Ca₄Au₅Ge₃ (Cm) | r2SCAN, from the optical spectrum | Drude plasma energy ħω_p: 2.67 eV
Fe₇Ga (P4/mmm) | r2SCAN+rVV10, from the optical spectrum | Drude plasma energy ħω_p: 5.34 eV
SrZnBi2 (I4/mmm) | r2SCAN+rVV10, from the optical spectrum | Drude plasma energy ħω_p: 4.06 eV
cubic BaFeO₃ (Pm3̄m), wavelength: 633, thickness: 10 | r2SCAN+U, from the optical spectrum | Drude plasma energy ħω_p: 3.13 eV
Cs₂HgSbBr₆ (Fm3̄m), wavelength: 633, thickness: 10 | r2SCAN+rVV10, from the optical spectrum | Drude plasma energy ħω_p: 2.61 eV
Y₃IrO (Cmcm) | r2SCAN, from the optical spectrum | Drude plasma energy ħω_p: 2.37 eV
MgZr₄N₅ (I4/m) | r2SCAN, from the optical spectrum | Drude plasma energy ħω_p: 5.86 eV
Sc₅Sb₄S (R3̄m) | r2SCAN+rVV10, from the optical spectrum | Drude plasma energy ħω_p: 2.71 eV
Zr2ZnN (P63/mmc) | r2SCAN, from the optical spectrum | Drude plasma energy ħω_p: 3.81 eV
SrZn₂Sn₂ (P2₁/m) | r2SCAN, from the optical spectrum | Drude plasma energy ħω_p: 4.46 eV
Zr₂CS MAX phase (P6₃/mmc) | r2SCAN, from the optical spectrum | Drude plasma energy ħω_p: 3.28 eV
orthorhombic perovskite SrRuO₃ | r2SCAN, from the optical spectrum | Drude plasma energy ħω_p: 2.98 eV [experiment: SrRuO3 (Pnma): plasma energy 3.41 eV (film, Drude-Lorentz fit to ellipsometry)]